Computed values

monoclinic Sr2Zn3CdGe2Si2 (space group C2, monoclinic) by r2SCAN meta-GGA → calculated bandgap energy 0.0 eV
AuAsTe4 (space group C2/m), +1.5% uniaxial strain along [100], other dimensions held by DFT (PBEsol) → softest optical mode frequency at q = 0 (negative if unstable) 39.03 1/cm
BaS3 (space group P-421m) by r²SCAN+rVV10 → calculated bandgap energy 1.8 eV [measured: BaS3 (P-421m): band gap = 2.51 eV (nanostructure, diffuse reflectance)]
monoclinic BaHBrCl (space group Pm, monoclinic), +0.5% biaxial strain in the (001) plane by WC → V/N 26 Å^3/atom
hexagonal TaAl (space group P-6m2, hexagonal) by LAK → V/N 17 Å^3/atom
orthorhombic Ir5Pt (space group Cmmm, orthorhombic) by r2SCAN meta-GGA → D_calc 22.25 g/cc, average nearest-neighbor distance 2.690 Å, unit-cell edge length a 3.857 Å, lattice constant b 11.60 Å, unit-cell edge length c 3.856 Å, Ir-site bond length averaged over the 12 nearest neighbours 2.726 Å
monoclinic Na2TlInBr4 (space group P2/m, monoclinic) by DFT-LDA → V/N 29 Å^3/atom
tetragonal TaRhCoZn (space group I-4m2, tetragonal) by DFT-LDA → calculated bandgap energy 0.0 eV
rhombohedral ordered Al0.5Ga0.5N (space group R3m, rhombohedral), -1.6% biaxial strain in the (0001) plane by vdW-DF-C09 → calculated smallest valence-to-conduction band gap at the same k-point 2.632 eV
tetragonal BaSrAg2Te2F2 (space group P4mm, tetragonal) by r2SCAN meta-GGA → mh* (harmonic average over directions) 0.533 m_e
triclinic NiC2N2S2 (space group P-1, triclinic) by rVV10 → maximum zone-centre phonon frequency ω_max of the modelled cell 2101 1/cm, maximum spin magnetic moment on a single atom 1.308 Bohr magnetons [measured: NiC2N2S2 (C2/m): ordered moment = 1.75 μB (for Ni, 1.5 K, neutron powder diffraction)]
TiPd2Sn (space group P4/mmm) by HSE06 hybrid DFT → average DOS within approximately ±0.2 eV of the Fermi level 0.299 states/eV per atom, mean carrier speed at the Fermi energy 5.956 10⁵ m/s
hexagonal YCuSn (space group P63mc, hexagonal), on the lattice of YAuSn by HSE06 hybrid DFT → average DOS within approximately ±0.2 eV of the Fermi level 0.111 states/eV per atom
monoclinic MgPb2SnS4 (space group C2/m, monoclinic) by DFT-LDA (remark: doubtful: the gap is so narrow that the bands may be inverted) → electron effective mass m* 0.24 m_e
monoclinic In4Al2NSbAs4 (space group Pm, monoclinic), +0.5% uniaxial strain along [100] by DFT (PBEsol) → softest optical mode frequency at q = 0 (negative if unstable) 32.61 1/cm
orthorhombic Tb2MnCo3Si4 (space group C222, orthorhombic) by DFT (PBEsol) → heat of formation -0.8 eV/atom
L10 NiFe by DFT (PBEsol) → average DOS within approximately ±0.2 eV of the Fermi level 0.631 states/eV per atom, mean carrier speed at the Fermi energy 4.507 10⁵ m/s, degree of spin polarisation around EF -31.60 %, maximum spin magnetic moment on a single atom 2.598 Bohr magnetons [measured: NiFe (alloy, Fm-3m): ordered moment = 2.6 μB (for Fe, neutron diffuse scattering)]
cubic ZrMoZn4 (space group F-43m, cubic), -0.5% biaxial strain in the (111) plane by r2SCAN meta-GGA → V/N 15 Å^3/atom
BaIrGeO6 (space group P312) by HSE06 hybrid DFT (remark: not the ground state; without LO-TO splitting) → top zone-centre optical mode 756 1/cm
trigonal ordered Sn0.125Ge0.125Si0.75 (space group P3m1, trigonal) by DFT (PBEsol) → heat of formation 0.1 eV/atom
trigonal VMo2S5Se (space group P3m1, trigonal), on the lattice of WMo2S5Se by DFT-LDA → average DOS within approximately ±0.2 eV of the Fermi level 0.376 states/eV per atom, maximum spin magnetic moment on a single atom 0.000 Bohr magnetons
hexagonal FeGe (space group P6/mmm) by WC → average DOS within approximately ±0.2 eV of the Fermi level 0.803 states/eV per atom, degree of spin polarisation around EF -44.53 %, maximum spin magnetic moment on a single atom 1.478 Bohr magnetons [measured: ordered moment = 1.7 μB (for Fe, roughly)]
cubic ordered PdAl0.25Ga0.75 (space group Im-3m, cubic) by DFT (PBEsol) → V/N 14 Å^3/atom
tetragonal Ca2HfS4 (space group I4/mmm, tetragonal) by r²SCANh → optical absorption threshold at 10 per micron 2.837 eV, R at 589 nm 22.44 %, n(589 nm) 2.800, extinction coefficient at 589 nm 0.017, n(193 nm) 1.891, extinction coefficient at 193 nm 1.478
tetragonal KTlTe2 (space group I4/mcm, tetragonal) by BEEF-vdW → K0 16 GPa
TiTaCSi (space group Pmm2), on the lattice of TiVCSi by r²SCAN+SOC → average DOS within approximately ±0.2 eV of the Fermi level 0.545 states/eV per atom
trigonal VMoSSe3 (space group P3m1, trigonal), on the lattice of NbMoSSe3 by HSE06+D3(BJ) → magnetic moment 0.2 Bohr magnetons per atom
tetragonal CsMg2GaSe4 (space group I-42m, tetragonal) by DFT (PBEsol) → mh* (harmonic average over directions) 0.582 m_e, Voigt–Reuss–Hill shear modulus 12.93 GPa, VRH-averaged elastic modulus E 34.59 GPa, ν_VRH 0.338, polycrystalline P-wave velocity 3.542 km/s
rhombohedral ordered Mg0.5Cd0.5S (space group R3m, rhombohedral) by DFT (PBEsol) → calculated bandgap energy 1.8 eV
tetragonal CaCuMnGe2 (space group I-4m2, tetragonal) by DFT (PBEsol) (remark: without LO-TO splitting) → top zone-centre optical mode 262 1/cm
tetragonal BaAuSn3 (space group I4mm, tetragonal) by HSE06 hybrid DFT → V/N 29 Å^3/atom [measured: volume = 27.75 Å³/atom (293 K, diffraction)]
monoclinic Sn2GePb5 (space group Pm, monoclinic), +1.5% biaxial strain in the (001) plane by PBEsol+SOC → average DOS within approximately ±0.2 eV of the Fermi level 0.172 states/eV per atom